Computed values

- α-quartz silica (space group #154), (0001) surface, 5.5 Å slab: GGA-PBE ionization energy 8.3 eV; vs lab value: SiO2 (amorphous): ionisation energy 9.4 eV
- ZrP (space group Fm-3m): r2SCAN meta-GGA lattice constant a 5.290 Å; vs lab value: a = 5.27 Å (diffraction)
- TiVNb₂O₈ (space group #71): GGA-PBEsol mean distance from Ti to its 6 nearest neighbours 1.973 Å
- AgAl (space group #10), (100) surface, 8.6 Å slab: GGA-PBE density of states within about 0.2 eV of the Fermi level 0.408 states/eV per atom